We ran PET-MAD-S 1.6 (machine-learned potential) on wurtzite mercury sulfide (-3.6% uniaxial deformation along [11-20], cell otherwise fixed) and found that its frequency of the lowest Γ-point optical mode (negative values denote imaginary frequencies) is 19.96 cm^-1. When WCr3O12 (Pm, #6) is calculated with vdW-DF-cx, the hole effective mass (harmonic mean over directions) is 2.269 m0. We ran PET-OMat-S (machine-learned potential) on TiSiC2 (P63mc, #186) (remark: without LO-TO splitting) and found that its top zone-centre optical mode is 765 cm^-1. We ran r2SCAN on BaSr2Ti3O9 (P4/mmm) (+1.6% biaxial strain in the (001) plane, other dimensions held) and found that its mean NN distance is 2.142 Å, its minimum first-shell coordination distance d_min of O is 1.942 Å and its longest O bond length in the first coordination shell is 2.021 Å. We ran PBE on AgCd2InSe4 (P1, #1) (in the AgZn2InSe4 lattice) (remark: doubtful: the cells may differ in a second way, such as a distortion that only some of them made, so their differences needn't come from the stated change) and found that its mean NN distance is 2.558 Å and its mean distance between the cadmium site and the 4 closest atoms is 2.604 Å. We ran LDA on GeSiO4 (P21) and found that its cell volume per atom is 13.6 Å3/atom. When Mo6IrPt (Pm-3, #200) is calculated with MACE-MPA-0 (machine-learned potential) (remark: without LO-TO splitting), the top zone-centre optical mode is 155 cm^-1. When Mn2PtNi5 (P4/mmm, #123) is calculated with BLYP, the computed band gap is 0.00 eV. When K2CaTiO4 (Pmm2) is calculated with MACE-MPA-0 (machine-learned potential) (remark: without LO-TO splitting), the top zone-centre optical mode is 573 cm^-1. When MoGeSi (I4mm) (+2.4% biaxial strain in the (001) plane) is calculated with PBEsol, the cell volume per atom is 14.6 Å3/atom. We ran LDA on ZrSi3O8 (P3, #143) and found that its computed smallest valence-to-conduction band gap at the same k-point is 4.939 eV. When Cd2AsI (P3m1, #156) is calculated with PET-OMAD-S+D3(BJ) (machine-learned potential), the enthalpy of formation is -0.22 eV per atom. We ran PET-OMat-S+D3(BJ) (machine-learned potential) on MgHgCl2Br2 (Cm, #8) and found that its frequency of the lowest Γ-point optical mode (negative values denote imaginary frequencies) is 48.66 cm^-1. When SrPbZr2O6 (I-42m, #121) (+3% (001) biaxial strain) is calculated with MACE-MPA-0 (machine-learned potential), the cell volume per atom is 15.2 Å3/atom. When Cd3SnTe4 (Pm-3m, #221) is calculated with PBEsol, the enthalpy of formation is -0.28 eV per atom. When HfS2O6 (Pa-3) is calculated with LDA, the computed smallest valence-to-conduction band gap at the same k-point is 3.863 eV. We ran PBE+D3(BJ) on InGa3Se3S (P3m1) and found that its a-axis lattice constant is 3.794 Å, its length of lattice vector c is 16.04 Å, its ρ is 4.926 g/cm^3, its mean NN distance is 2.481 Å, its minimum first-shell coordination distance d_min of Ga is 2.445 Å and its longest Ga bond length in the first coordination shell is 2.624 Å. We ran HSE06 on ZrTiN2O (Cm) (at 20 GPa) and found that its computed smallest valence-to-conduction band gap at the same k-point is 2.592 eV. As measured, HfSi (Pnma) has a formation enthalpy of -142 kJ/mol (298 K). When FeB-type HfSi (Pnma) is calculated with LDA, the enthalpy of formation is -0.90 eV per atom. When Ba2BiNbO6 (Amm2, #38) is calculated with MACE-MPA-0 (machine-learned potential), the frequency of the lowest Γ-point optical mode (negative values denote imaginary frequencies) is 20.52 cm^-1. When unstrained Fe2SiO4 (Fd-3m) is measured, the volume is 9.98 Å³/atom (293 K, diffraction). When γ-iron orthosilicate (Fd-3m, #227) (+3% (001) biaxial strain) is calculated with PET-OMat-S (machine-learned potential), the cell volume per atom is 10.6 Å3/atom. When a nanosheet of NiO (nickel oxide) (in the SnO lattice) is calculated with LDA, the workfunction is 5.35 eV. When Sr2ZrNbO6 (P4/mmm, #123) (P4mm before relaxation) is calculated with SCAN (remark: doubtful: it includes the strain energy of another functional's geometry), the enthalpy of formation is -3.38 eV per atom. We ran PET-OMat-S (machine-learned potential) on HfGa4 (Im-3m, #229) and found that its enthalpy of formation is 0.10 eV per atom.